When Cs₅LiS₃ (space group P6̄2m) (under 2 GPa pressure) is calculated with GGA-PBE, the unit-cell parameter a is 8.827 angstrom, the lattice constant c is 4.833 angstrom, the mass density is 3.909 g/cm3, the mean nearest-neighbour distance is 2.937 angstrom and the average first-shell bond length around the S site is 2.380 angstrom.
We ran GGA-PBE on AgGaTe₂ (space group I4̄2d) and found that its unit-cell parameter a is 6.392 angstrom, its lattice constant c is 12.32 angstrom, its mass density is 5.709 g/cm3 and its mean nearest-neighbour distance is 2.707 angstrom. Measurements on AgGaTe2 (I-42d) find a = 6.283, c = 11.94 Å (chalcopyrite) and a density of 6.05 g/cm³ (chalcopyrite, X-ray).
When GdMo₂O₈Rb (space group C2/c) is calculated with PBE+U, the unit-cell parameter a is 10.89 angstrom, the lattice constant b is 10.52 angstrom, the lattice constant c is 7.887 angstrom and the interaxial angle β in the conventional cell is 131.1 °.
When Co₂PdRuSi₈ (space group P4/mmm) (under 4 GPa pressure) is calculated with GGA-PBE, the unit-cell parameter a is 3.767 angstrom, the lattice constant c is 11.71 angstrom, the mass density is 5.496 g/cm3, the mean nearest-neighbour distance is 2.327 angstrom, the minimum distance from Si to its nearest neighbors is 2.280 angstrom and the distance from silicon to the furthest atom in its first coordination sphere is 2.664 angstrom.
We ran r²SCAN on fcc Ir (space group Fm3̄m) and found that its unit-cell parameter a is 3.852 angstrom, its mass density is 22.33 g/cm3, its mean nearest-neighbour distance is 2.724 angstrom, its minimum distance from Ir to its nearest neighbors is 2.724 angstrom and its distance from iridium to the furthest atom in its first coordination sphere is 2.724 angstrom. As measured, it has a = 3.839 Å (fcc, synthetic) and a density of 22.4 g/cm³ (298 K, rounded value).
We ran GGA-PBE on C₂HfSi (space group R3m) (+1.5% isotropic strain within the (0001) plane) and found that its unit-cell parameter a is 3.360 angstrom, its lattice constant c is 16.66 angstrom, its mass density is 7.055 g/cm3, its mean nearest-neighbour distance is 1.985 angstrom, its minimum distance from Hf to its nearest neighbors is 2.120 angstrom and its distance from hafnium to the furthest atom in its first coordination sphere is 2.216 angstrom.
When SbTe₄ (space group P4/mcc) (-2.25% isotropic strain within the (001) plane) is calculated with GGA-PBE, the unit-cell parameter a is 6.328 angstrom, the lattice constant c is 8.201 angstrom, the mass density is 6.394 g/cm3, the mean nearest-neighbour distance is 2.958 angstrom, the minimum distance from Te to its nearest neighbors is 2.891 angstrom and the distance from tellurium to the furthest atom in its first coordination sphere is 2.891 angstrom.
We ran GGA-PBE on HfSnTe4 (space group I-4) (-2.4% biaxial strain in the (001) plane) and found that its unit-cell parameter a is 6.328 angstrom, its lattice constant c is 11.95 angstrom, its mass density is 5.607 g/cm3, its mean nearest-neighbour distance is 2.759 angstrom, its minimum distance from Te to its nearest neighbors is 2.749 angstrom and its distance from tellurium to the furthest atom in its first coordination sphere is 2.812 angstrom.
We ran GGA-PBE on BaLaMn2O6 (space group P4/mmm) (no spin) and found that its unit-cell parameter a is 3.938 angstrom, its lattice constant c is 7.518 angstrom, its mass density is 6.867 g/cm3 and its mean nearest-neighbour distance is 2.080 angstrom.
When Re3N (space group P-6m2) (+3% biaxial strain in the (11-20) plane) is calculated with GGA-PBEsol, the unit-cell parameter a is 2.857 angstrom, the lattice constant c is 7.321 angstrom, the mass density is 18.86 g/cm3, the mean nearest-neighbour distance is 2.311 angstrom, the minimum distance from N to its nearest neighbors is 2.169 angstrom and the distance from nitrogen to the furthest atom in its first coordination sphere is 2.205 angstrom. Experimentally, unstrained Re3N (P-6m2) has a = 2.811, c = 7.154 Å.
We ran GGA-PBEsol on BaCuO₅RuY (space group P4mm) (+0.8% isotropic strain within the (001) plane) and found that its unit-cell parameter a is 3.932 angstrom, its lattice constant c is 7.395 angstrom, its mass density is 6.839 g/cm3, its mean nearest-neighbour distance is 2.104 angstrom, its minimum distance from Y to its nearest neighbors is 2.347 angstrom and its distance from yttrium to the furthest atom in its first coordination sphere is 2.483 angstrom.
We ran GGA-PBE on GeSi (space group P3m1) and found that its unit-cell parameter a is 3.954 angstrom, its lattice constant c is 12.96 angstrom, its mass density is 3.813 g/cm3 and its mean nearest-neighbour distance is 2.405 angstrom.
When CdAl2S4 (space group I-4) (at 4 GPa) is calculated with GGA-PBEsol, the unit-cell parameter a is 5.356 angstrom, the lattice constant c is 9.939 angstrom, the mass density is 3.431 g/cm3 and the mean nearest-neighbour distance is 2.275 angstrom. In experiments on CdAl2S4 (defect chalcopyrite, I-4) at ambient pressure, a = 5.564, c = 10.32 Å (298 K). In experiments on CdAl2S4 (thiogallate, I-4) at ambient pressure, the density is 3.06 g/cm³.
We ran GGA-PBEsol on CdHg₄S₅ (space group R3m) (-1.6% isotropic strain within the (0001) plane) and found that its unit-cell parameter a is 4.083 angstrom, its lattice constant c is 51.52 angstrom, its mass density is 7.199 g/cm3, its mean nearest-neighbour distance is 2.520 angstrom, its minimum distance from S to its nearest neighbors is 2.513 angstrom and its distance from sulfur to the furthest atom in its first coordination sphere is 2.533 angstrom.
When AlLa₂LuO₆ (space group R3) is calculated with r²SCAN, the unit-cell parameter a is 5.635 angstrom, the lattice constant c is 15.14 angstrom, the mass density is 6.888 g/cm3 and the mean nearest-neighbour distance is 2.064 angstrom.
When CuO (space group P63/mmc) (at 2.5 GPa) is calculated with GGA-PBEsol, the unit-cell parameter a is 3.172 angstrom, the lattice constant c is 16.13 angstrom, the mass density is 5.638 g/cm3, the mean nearest-neighbour distance is 1.833 angstrom and the average first-shell bond length around the O site is 2.096 angstrom. As measured, CuO (C2/c) at ambient pressure has a density of 6.5 g/cm³ (298 K).